First-principles data

We ran PBE on hexagonal holmium manganite (P6_3cm) and found that its isotropic shear modulus is 72.5 GPa, its isotropic Young's modulus is 188 GPa, its isotropic Poisson's ratio is 0.299, its elastic constant C11 is 215 GPa, its elastic constant C12 is 102 GPa and its elastic constant C13 is 122 GPa.
When 9R-barium ruthenate (R-3m) is calculated with optB88-vdW, the formation energy is -2.10 eV per atom.
We ran optB88-vdW on D022 tantalum trialuminide and found that its volume is 15.9 Å³ per atom. In experiments on TaAl3 (I4/mmm), the volume is 15.75 Å³/atom (293 K, diffraction).
We ran B3LYP on thulium nickel borocarbide (I4/mmm) and found that its Debye temperature is 435 K. Experiment gives TmNi2B2C (phase not stated) a Debye temperature of 320 K (1.5 to 400 K, calorimetric, specific heat).
We ran B3LYP on half-Heusler HfPdSn and found that its calculated band gap is 1.05 eV.
When δ-cesium lead triiodide is calculated with LDA, the formation energy is -1.02 eV per atom. Experiment gives it a formation enthalpy of -538.9 kJ/mol, or -1.117 eV/atom (solution calorimetry in DMSO).
We ran r2SCAN0 on rock-salt lead selenide and found that its bulk modulus is 54 GPa. Measurements on PbSe (Fm-3m) find a bulk modulus of 47.9 GPa (rock salt, 298 K, high-pressure neutron powder diffraction).
When spinel FeV2O4 is calculated with r2SCAN, the calculated band gap is 0.37 eV.
When bismuth orthosilicate (I-43d) is calculated with LDA, the lattice constant a is 10.153 Å. Experiment gives it a = 10.294 Å (eulytite).
When α-chromium is calculated with r2SCAN, the longitudinal speed of sound is 6.36 km/s. In experiments on Cr (Im-3m), the longitudinal speed of sound is 6.608 km/s (polycrystal, 293 K).
When thallium tetrathiophosphate (Pnma) is calculated with PBE, the volume is 29.5 Å³ per atom. Experiment gives it a volume of 26.53 Å³/atom (diffraction).
We ran PBE0 on Li2In2GeSe6 (Cc) and found that its formation energy is -0.82 eV per atom.
When Heusler Ni2TiIn is calculated with HSE06+D3, the spin moment of Ni is 0.19 μB and the spin moment of Ti is 0.23 μB.
We ran BEEF-vdW on spinel CuRh2S4 and found that its longitudinal speed of sound is 5.12 km/s, its transverse speed of sound is 2.40 km/s and its Debye temperature is 309 K.
When Pd3Pb (Pm-3m) is calculated with r2SCAN, the lattice constant a is 4.084 Å. When it is measured, a = 4.02 Å (synthetic).
We ran LDA on Rb2AgVS4 (Fddd) and found that its volume is 25.4 Å³ per atom. As measured, it has a volume of 28.16 Å³/atom (diffraction).
When orthorhombic cesium lead bromide (Pnma) is calculated with vdW-DF3-opt2 (remark: it relaxed far from the starting structure), the volume is 39.0 Å³ per atom. Measurements on it find a volume of 39.66 Å³/atom (293 K, diffraction).
When SiS2-type beryllium bromide is calculated with BLYP (remark: it relaxed far from the starting structure), the volume is 92.5 Å³ per atom. Experiment gives BeBr2 (Ibam) a volume of 26.77 Å³/atom (diffraction).
When antifluorite beryllium carbide is calculated with vdW-DF-cx, the elastic constant C33 is 567 GPa, the elastic constant C44 is 204 GPa and the elastic constant C66 is 204 GPa.
When KIn(TeO3)2 (Pnma) (on the r2SCAN structure) is calculated with CAM-B3LYP, the calculated band gap is 7.10 eV.
When PbCl2-type thorium disulfide (Pnma) is calculated with r2SCAN0, the formation energy is -2.45 eV per atom. In experiments on it, the formation enthalpy is -626.3 kJ/mol (298 K).
When bixbyite indium(III) oxide (Ia-3) is calculated with PET-OMATPES (a learned potential that was trained on r2SCAN), at its own relaxed structure and not DFT's, the formation energy is -1.83 eV per atom. Experiment gives it a formation enthalpy of -930.9 kJ/mol (298 K).
When titanium trisulfide (P2_1/m) is calculated with HSE06, the calculated least direct gap is 1.04 eV. In the lab, TiS3 (P21/m) shows an optical gap of 1.0 eV (rounded literature value).
When lead fluorobromide (P4/nmm) is calculated with revTPSS, the volume is 22.2 Å³ per atom. As measured, it has a volume of 22.10 Å³/atom (diffraction).
When A15 trivanadium silicide is calculated with MS2, the volume is 12.8 Å³ per atom. As measured, it has a volume of 13.30 Å³/atom (diffraction).
We ran r2SCAN+D3 on orthorhombic copper germanate and found that its spin moment of Cu is 0.69 μB.
We ran PBE0 on cubic perovskite potassium manganese fluoride and found that its spin moment of Mn is 4.25 μB. Experimentally, it has an ordered moment of 5.1 μB (perovskite, for Mn, neutron diffraction).
We ran r2SCAN0 on AlB2-type titanium diboride (P6/mmm) and found that its lattice constant a is 3.010 Å and its lattice constant c is 3.199 Å. Experimentally, it has a = 3.028 Å (hexagonal).
We ran r2SCAN-L on C14 HfAl2 (P63/mmc) and found that its volume is 16.9 Å³ per atom.
We ran HSE06+D3 on magnetite (Fe3O4) (Fd-3m) (remark: D3 may have made this false) and found that its lattice constant a is 8.367 Å. As measured, it has a = 8.39 Å (spinel, 298 K).
When rubidium tetrachloroaurate (C2/c) is calculated with HSE06, the lattice constant a is 12.660 Å, the lattice constant b is 6.019 Å, the lattice constant c is 10.286 Å and the cell angle β is 101.93 degrees. Measurements on it find b = 5.902 Å (crystal structure determination, on the paper's own axes).
When orthorhombic LuFeO3 (Pnma) is calculated with r2SCAN+rVV10, the formation energy is -2.84 eV per atom.